Simulation summary

With PBEsol, we obtain for AlGa in R-3m, No. 166 a lattice constant a of 2.937 Å. With PET-OMAD-S (machine-learned potential), we obtain for Al8P7As in Cm (+2% biaxial strain in the (010) plane, other dimensions held) an elastic strain energy of 8.849 meV per atom and a mean in-plane normal stress in the tension-positive convention of 3.212 GPa. With r2SCAN, we obtain for B2 MgLa in Pm-3m a N(E) within ~0.2 eV of E_F of 1.012 states/eV per atom and an average Fermi velocity of 3.493 10⁵ m/s. Calculations on SnCdPbTe4 in R3m, No. 160 (uniaxially strained by -4.5% along [0001], zero transverse strain) with PBE yield a N(E) within ~0.2 eV of E_F of 0.510 states/eV per atom. With AM05, we obtain for Ni2PtMn3Sb3 in P3m1, No. 156 (ε_biax = -3% in the (0001) plane, all other strains zero) a net spin moment of 1.33 μ_B/atom. With optB86b-vdW, we obtain for MnNa2O3 in C2/m, No. 12 (remark: not the ground state) a net spin moment of 0.50 μ_B/atom. With r2SCAN, we obtain for Pb3La5Br in P6_3/mcm, No. 193 an average volume per atom of 32.6 Å3/atom. With PBEsol, we obtain for La2S2Te in I4/mmm, No. 139 (under 6 GPa pressure) (remark: without LO-TO splitting) a highest Γ-point phonon frequency of 336 cm-1. With r²SCAN+rVV10, we obtain for PbSi3C3Sn in P3m1, No. 156 (remark: doubtful) a N(E) within ~0.4 eV of E_F of 0.188 states/eV per atom. With r2SCAN, we obtain for Ca2SrF6 in P-3m1, No. 164 a formation energy of -4.23 eV atom⁻¹. With TPSS, we obtain for Al5CuPt2 in Pm, No. 6 ((010) plane strained biaxially by +3%) a N(E) within ~0.2 eV of E_F of 0.330 states/eV per atom. Calculations on Al6PAs5 in P3m1, No. 156 with PBEsol yield a K_0 of 75 GPa. With EAM (force field), we obtain for Co2Mo in Fd-3m, No. 227 ((001) plane strained biaxially by +2.4%) an average volume per atom of 13.3 Å3/atom. Calculations on praseodymium cuprate in I4/mmm, No. 139 (-1% [100] uniaxial strain) with PBEsol yield an average volume per atom of 12.8 Å3/atom. When unstrained Pr2CuO4 (I4/mmm) is measured, the volume is 13.69 Å³/atom (diffraction). Calculations on AgNa2I3 in P-3m1, No. 164 with TPSS yield a direction-averaged hole mass m_h (harmonic mean) of 0.938 m_e. Calculations on Ge2BiSbTe5 in P1, No. 1 (P1 atomic arrangement with 33% mixed pairs) with HSE06 (remark: doubtful: the k-points may have missed a band edge, or a crossing of bands) yield a computed electronic band gap of 0.40 eV. Calculations on BAlP2 in R3m, No. 160 with HSE06@PBE yield a computed electronic band gap of 1.17 eV. With WC, we obtain for Zn2CdMgSi2O8 in C2, No. 5 ((010) plane strained biaxially by -1%) (remark: doubtful) a direction-averaged hole mass m_h (harmonic mean) of 4.316 m_e. With PBE, we obtain for Nb5Ti2 in C2/m, No. 12 ((001) plane strained biaxially by -2%) a N(E) within ~0.2 eV of E_F of 1.549 states/eV per atom, an elastic strain energy of 9.008 meV per atom and a mean in-plane normal stress in the tension-positive convention of -4.095 GPa. Calculations on PbGeO3 in Pm-3m with PBE yield a K_0 of 161 GPa. As measured, PbGeO3 (Pm-3m) has a bulk modulus of 196 GPa (powder, Birch-Murnaghan fit to diamond-anvil-cell P-V data). Calculations on Cu6Na3K3As4 in Cm, No. 8 ((001) plane strained biaxially by -1.5%) with PBEsol (remark: doubtful) yield a conduction-band effective mass of 0.31 m_e. Calculations on GaN in P-6m2 with PBEsol yield an average volume per atom of 10.0 Å3/atom. In the lab, GaN (P63mc) shows a volume of 11.52 Å³/atom (diffraction). Calculations on CeOS in F-43m with LDA yield a computed electronic band gap of 1.19 eV. With PBEsol, we obtain for MnCo2 in Fd-3m a single-crystal elastic constant C44 of 96.09 GPa, a largest on-site spin moment of 3.345 μB, a Poisson's ratio from the Hill-averaged bulk and shear moduli of 0.329, an aggregate compressional wave velocity V_P of 5.824 km s⁻¹, a v_t (polycrystal) of 2.940 km s⁻¹ and a θ_D from elastic constants of 433.2 K. Calculations on boron nitride in P-6m2, No. 187 (ε_biax = +1.6% in the (0001) plane, all other strains zero) with rev-vdW-DF2 yield an elastic strain energy of 14.50 meV per atom and a mean in-plane normal stress in the tension-positive convention of 16.14 GPa. With LDA, we obtain for a nanosheet of tungsten disulfide (isotropic in-plane strain of +3%) a wavenumber of the lowest-lying optical phonon at the Brillouin zone centre (negative if imaginary) of 291.5 cm-1. Calculations on indium fluoride in R-3c, No. 167 (under 4 GPa pressure) with LDA yield a computed electronic band gap of 4.04 eV. Experiment gives InF3 (R-3c) at ambient pressure a band gap of 8.2 eV. Calculations on rock-salt lanthanum arsenide in Fm-3m, No. 225 (+0.5% [111] uniaxial strain) with revPBE+D3(BJ) yield a wavenumber of the lowest-lying optical phonon at the Brillouin zone centre (negative if imaginary) of 142.1 cm-1. Calculations on B2 AlIr in Pm-3m, No. 221 with PBE (remark: doubtful) yield a N(E) within ~0.2 eV of E_F of 0.288 states/eV per atom. Calculations on SnHfO4 in I41md with PBE yield a computed electronic band gap of 2.07 eV. With MACE-MPA-0+D3(BJ) (machine-learned potential), we obtain for TiZrSn2O6 in Pmm2, No. 25 a formation energy of -2.54 eV atom⁻¹. Calculations on simple cubic tin with PBE yield a N(E) within ~0.2 eV of E_F of 0.596 states/eV per atom, an average Fermi velocity of 13.02 10⁵ m/s, a Hill shear modulus of 13.07 GPa, an E_VRH of 35.86 GPa, a single-crystal elastic constant C11 of 105.1 GPa and a single-crystal elastic constant C12 of 17.34 GPa. Experimentally, Sn (I41/amd) has a shear modulus of 18 GPa (cast). Experimentally, Sn (β (tetragonal), I41/amd) has a Young's modulus of 44 GPa.